First-principles data

formula & space group & measured & method & remark & result \\
\hline
Cs₂NaAlAs₂ & Ibam, orthorhombic & - & HSE06 & - & calculated minimum direct band gap 2.29 eV \\
ferruccite (NaBF₄) & Cmcm, orthorhombic & - & r2SCAN & - & calculated minimum direct band gap 8.84 eV \\
HfO(OH)Cl & C2/m, monoclinic & - & HSE06 & - & calculated minimum direct band gap 6.17 eV; calculated density 5.55 g cm⁻³ \\
rutile-type FeF₂ & - & density 4.28 g/cm³ (rutile) & HSE06 & - & calculated minimum direct band gap 3.81 eV; calculated density 4.22 g cm⁻³ \\
MgSiF₆ & P2₁/c, monoclinic & - & r2SCAN & - & calculated minimum direct band gap 8.89 eV \\
CuCl & I41/a & CuCl (F-43m): band gap 3.4 eV (4 K) & HSE06 & - & calculated minimum direct band gap 3.28 eV \\
TlSO₂Cl & P2₁, monoclinic & - & HSE06 & - & calculated minimum direct band gap 3.83 eV; calculated density 3.70 g cm⁻³ \\
TlPrTe₂ & R-3m, rhombohedral & - & HSE06 & 4f levels left out & calculated minimum direct band gap 1.81 eV \\
Al(OH)3 & P1 & - & r²SCAN+rVV10 & - & calculated minimum direct band gap 5.90 eV \\
NiI₄ & C2/m, monoclinic & - & HSE06 & - & calculated minimum direct band gap 0.80 eV \\
Gd₂OsO₇ & Cc, monoclinic & - & r2SCAN & - & calculated minimum direct band gap 1.08 eV \\
Cs₂LiAcCl₆ & Fm-3m, cubic & - & r²SCAN+rVV10 & - & calculated minimum direct band gap 5.94 eV \\